DFT (PBEsol) gives Ge3SiO8 (P2/m) (+2.4% biaxial strain in the (010) plane, other dimensions held) a theoretical band gap of 1.62 eV. DFT (PBE) predicts that the indium bromide InBr (Cmcm, #63) (ε_[100] = +1%, uniaxial) has a theoretical band gap of 1.01 eV. As measured, InBr (Cmcm) has a band gap of 2.13 eV (an indirect exciton gap, at 2 K, by wavelength-modulated absorption, on a single crystal). DFT (PBEsol) gives the potassium rubidium bismuth fluoride K2RbBiF6 (Fm-3m, #225) a theoretical band gap of 4.05 eV. DFT-LDA predicts that the lead bromide PbBr2 (Pnma, #62) (+2% strain along [100], no Poisson relaxation) has a theoretical band gap of 2.28 eV. LAK predicts that the titanium niobium tantalum carbide Ti2NbTa2C5 (R3m, #160) (-3% strain along [0001], no Poisson relaxation) has a theoretical band gap of 0.00 eV. r2SCAN meta-GGA gives a 2D sheet of molybdenum telluride MoTe2 (+2.4% in-plane biaxial strain) a theoretical band gap of 0.94 eV. DFT (PBEsol) gives SiC (P-6m2) (+1% uniaxial strain along [1-100]) a theoretical band gap of 1.70 eV. In the lab, unstrained SiC (4H) shows a band gap of 3.2 eV (approximate value). HSE06@PBE predicts that I2InNaO6 (Pc, #7) has a theoretical band gap of 1.75 eV.